Computed values

| crystal | symmetry | theory | theoretical band-gap energy [eV] | measured |
|---|---|---|---|---|
| BaMgF4 | Cmc21 | G0W0 with spin-orbit coupling | 11.55 | optical gap = 9.5 eV (absorption onset from transmission and excitation spectra) |
| β-Ge3N4 | P63/m | an optimally tuned hybrid with spin-orbit coupling | 4.09 | - |